Compound; Symmetry; System; lab value; Method; Remark; Result
NbFeSn₂O₆; #25; +1.6% uniaxial strain along [010], other dimensions held; -; rev-vdW-DF2; -; "maximum spin magnetic moment on a single atom 3.880 μB; elastic strain energy 1.426 meV/atom; σ (uniaxial, tension positive) 2.429 GPa"
Co₂OSeI₂; #99; -; -; SevenNet-0 (machine-learned potential); -; volume 23.8 Å³/atom
TiHf₃O₈; #38; -; -; DFT (r2SCAN); doubtful; reciprocal of the direction-averaged inverse hole effective mass 1.481 m0
rock-salt potassium chloride; #225; -; volume 31.08 Å³/atom (298 K, diffraction); r²SCAN+D3(BJ); -; volume 29.9 Å³/atom
Al₂MoB₂; #44; -; -; DFT-PBE; doubtful: it includes the strain energy of another functional's geometry; formation energy 0.03 eV per atom
ScTaO₄ (scandium tantalate); #88; +3.38% shear strain between [110] and [001]; -; DFT-PBE; -; calculated bandgap 3.75 eV
NbWN2Cl2; Cm; +2.4% biaxial strain in the (100) plane; -; PBE+D3(BJ); -; "density of electronic states g(E) within roughly 0.2 eV on either side of the Fermi level 0.288 states/eV per atom; elastic strain energy 19.01 meV/atom; mean in-plane normal stress in the tension-positive convention 8.225 GPa"
ZrGeO₄ (zirconium germanate); #12; on the lattice of ZrTiO4; -; DFT-PBEsol; -; lowest optical phonon frequency at Γ (imaginary shown as negative) -121.6 cm⁻¹
TaMo; Cmmm; -; -; DFT (r2SCAN); -; "density of electronic states g(E) within roughly 0.2 eV on either side of the Fermi level 0.709 states/eV per atom; mean magnitude of the group velocity on the Fermi surface 6.628 10⁵ m/s"
BaPrMn2O6; P4/mmm; -; a = 3.904, c = 7.754 Å (295 K, powder X-ray diffraction); PBE+U; -; "a 3.943 Å; c 7.885 Å"
w-BN; P63mc; -1% uniaxial strain along [0001]; -; vdW-DF-cx; -; "elastic strain energy 1.975 meV/atom; σ (uniaxial, tension positive) -10.62 GPa"
RhNaGe₃; #107; -; -; DFT-PBE; doubtful: it includes the strain energy of another functional's geometry; formation energy -0.19 eV per atom
AlScN₂; #59; -; -; MACE-MPA-0 (machine-learned potential); -; formation energy -1.52 eV per atom
AlBi₂ScO₆; #146; -; -; DFT-PBE; -; "crystal density 7.240 g/cm³; mean distance to the closest neighbouring atom 2.052 Å; a 5.628 Å; c 14.70 Å; mean distance d_avg of the 6 nearest atoms from the Bi site 2.426 Å"
V₂Ti₃Ge₃; #193; -0.8% uniaxial strain along [0001]; -; DFT-PBE; -; volume 15.2 Å³/atom
HfTiO₄ (hafnium titanate); #8; +3% biaxial strain in the (010) plane, other dimensions held; -; PW91; doubtful; reciprocal of the direction-averaged inverse hole effective mass 4.849 m0
MgSc2Ga2; P4/mbm; +1% biaxial strain in the (001) plane; unstrained MgSc2Ga2 (P4/mbm): volume 20.07 Å³/atom (293 K, diffraction); PET-OMat-S (machine-learned potential); doubtful: it relaxed to a cell whose proportions differ from the given one's by over 8%; volume 20.2 Å³/atom
ZrNBr (zirconium nitride bromide); #59; on the lattice of ZrNI; -; LDA (VWN); -; reciprocal of the direction-averaged inverse hole effective mass 0.820 m0
PbSb₄Te₇; #164; -; -; DFT (LDA); doubtful: it includes the strain energy of another functional's geometry; formation energy -0.17 eV per atom
paraelectric lithium niobate; -; -; volume 10.29 Å³/atom (diffraction); DFT-PBEsol; -; volume 10.6 Å³/atom
SnZrSe₄; -; isolated sheet; -; PET-OMAD-S (machine-learned potential); -; formation energy -0.78 eV per atom
BaZn2Sn2; P4/nmm; -; volume 24.92 Å³/atom (diffraction); PET-OMat-S (machine-learned potential); -; volume 26.4 Å³/atom
ScYN₂; #164; -; -; DFT-PBE; -; calculated bandgap 0.00 eV
Si5C3Ge2; Cm; +2.4% uniaxial strain along [001]; -; DFT-PBEsol; -; "longest C bond length in the first coordination shell 1.935 Å; average transverse strain -0.775 %"